Calculated properties

With PET-MAD-S 1.6 (machine-learned potential), we obtain for CaGa$_2$Sb$_2$ (R-3m) an arithmetic mean of the Voigt and Reuss shear moduli of 25.51 GPa, an E$_{VRH}$ of 64.64 GPa, an elastic stiffness coefficient c$_{11}$ of 90.72 GPa, an elastic stiffness coefficient c$_{12}$ of 25.00 GPa, an elastic stiffness coefficient c$_{13}$ of 31.87 GPa and an elastic stiffness coefficient c$_{33}$ of 61.35 GPa.
Calculations on AuGaGeTe$_4$ (Ama2) with GGA-PBEsol (remark: doubtful: it includes the strain energy of another functional's geometry) yield a heat of formation of 0.04 eV/atom.
With GGA-PBEsol, we obtain for ordered Sn$_{0.5}$Ge$_{2.5}$Pb$_2$ (I-4m2) a mean atomic volume of 31.7 A^3/atom.
Calculations on low quartz (SiO$_2$) ((0001) in-plane biaxial strain of -1.5%, no out-of-plane cell relaxation) with Vashishta (force field) yield a ΔE vs. the undeformed cell of 1.614 meV per atom and a mean in-plane stress σ$_∥$ (positive = tensile) of -1.419 GPa.
With GGA-PBE, we obtain for SnSi$_6$ (R3m) (lattice parameters set to GeSi$_6$ values) a mean nearest-neighbor separation of 2.351 angstrom and an average Sn-site bond length (4 nearest neighbors) of 2.491 angstrom.
Calculations on TaVC$_2$ (P-6m2) with optB88-vdW yield an average DOS within approximately ±0.2 eV of the Fermi level of 0.473 states/eV per atom.
With MACE-MPA-0 (machine-learned potential), we obtain for KScHf2O6 (Amm2) a mean atomic volume of 14.1 A^3/atom.
With PET-OMAD-S (machine-learned potential), we obtain for tetragonal ZrO$_2$ (+1.6% [100] uniaxial strain) a ΔE vs. the undeformed cell of 2.066 meV per atom and a uniaxial stress (tension positive) of 3.773 GPa.
With GGA-PBE, we obtain for ZrMnGa2 (Cmmm) a magnetization M of 0.63 μB per atom.
Calculations on SrNi2As2 (I4/mmm) (+3% biaxial strain in the (001) plane, other dimensions held) with GGA-PBEsol yield a calculated E$_{gap}$ of 0.00 eV. Experiment gives unstrained SrNi2As2 (I4/mmm) a band gap of 0 eV (a metal, no gap).
With GGA-PBEsol, we obtain for MgZn$_2$O$_3$ (Cmc2$_1$) (-3% [010] uniaxial strain) a lattice parameter a of 3.306 angstrom, a lattice parameter b of 16.32 angstrom, a cell length c of 5.226 angstrom, a mass density of 4.782 g cm⁻³, a mean nearest-neighbor separation of 1.965 angstrom and a minimum first-shell distance around Zn of 1.964 angstrom.
Calculations on L12 Pt3Mn (Pm-3m) (spins ferromagnetic) with r2SCAN+rVV10 yield a magnetization M of 1.16 μB per atom. As measured, Pt3Mn (Cu3Au type, Pm-3m) has a saturation moment per atom of 1.03 μB (77 K).
Calculations on ordered Mg$_{0.5}$Zn$_{0.5}$O (C2/m) (+3% [010] uniaxial strain) with r2SCAN+D3(BJ)-ATM yield a ΔE vs. the undeformed cell of 6.858 meV per atom and a uniaxial stress (tension positive) of 7.515 GPa.
Calculations on Co3PdB2 (Fmm2) (+3% uniaxial strain along [001]) with GGA-PBEsol yield a mean atomic volume of 9.3 A^3/atom.
With r²SCAN, we obtain for ZnCdIn$_4$Se$_8$ (C2) (-0.5% [001] uniaxial strain) a mean atomic volume of 28.3 A^3/atom.
With MACE-MPA-0 (machine-learned potential), we obtain for CuSe (P4$_2$/mmc) a mean atomic volume of 21.2 A^3/atom. Experimentally, CuSe (P63/mmc) has a volume of 19.31 Å³/atom (diffraction).
Calculations on ZrWTe$_8$ (P422) with PET-MAD-S 1.6 (machine-learned potential) (remark: without LO-TO splitting) yield a highest phonon wavenumber at q = 0 (without LO–TO splitting) of 192 cm⁻¹.
With HSE, we obtain for hexagonal LaCl3 (P63/m) (-2.4% biaxial strain in the (0001) plane, other dimensions held) a calculated E$_{gap}$ of 5.72 eV. As measured, unstrained LaCl3 (P63/m) has a band gap of 7.0 eV.
Calculations on cubic CaF$_2$ with GGA-PBE yield a calculated E$_{gap}$ of 7.19 eV. In the lab, it shows a band gap of 12.0 eV (298 K).
Calculations on tetragonal Ta (P4$_2$/mnm) (-2% [001] uniaxial strain) with GGA-PBEsol yield a mean lateral strain ε$_{lat}$ of 0.721 %.
With GGA-PBEsol, we obtain for HfZr$_2$N$_3$ (Immm) a bulk modulus K of 274 GPa.
Calculations on ThOSe (P4/nmm) with GGA-PBEsol yield an elastic stiffness coefficient c$_{33}$ of 167.2 GPa, an elastic stiffness coefficient c$_{44}$ of 70.62 GPa, a ν$_{VRH}$ of 0.282, a longitudinal wave speed c$_L$ in a polycrystal of 4.756 km s⁻¹, an aggregate shear-wave velocity V$_S$ of 2.621 km s⁻¹ and a Debye temperature Θ$_D$ from the average sound velocity of 328.2 K. As measured, ThOSe (P4/nmm) has a Debye temperature of 368 K (PbFCl type, calorimetric, extrapolated to 0 K).
Calculations on MoSn2 (P6222) (+1.6% biaxial strain in the (0001) plane, other dimensions held) with GGA-PBE yield a ΔE vs. the undeformed cell of 8.262 meV per atom and a mean in-plane stress σ$_∥$ (positive = tensile) of 3.988 GPa.
With GGA-PBE, we obtain for cubic double perovskite Sr$_2$CrReO$_6$ ((111) biaxial strain, ε = -3%) (remark: doubtful) a mean atomic volume of 11.8 A^3/atom.